[GGA-PBE] Ag2Ga3 in P-3m1: volume = 19.6 Å³ per atom
[GGA-PBE] alpha-CsCl in Pm-3m, -0.75% biaxial strain in the (111) plane: static permittivity = 9.9 [lab value: unstrained CsCl (Pm-3m): static permittivity = 7.2]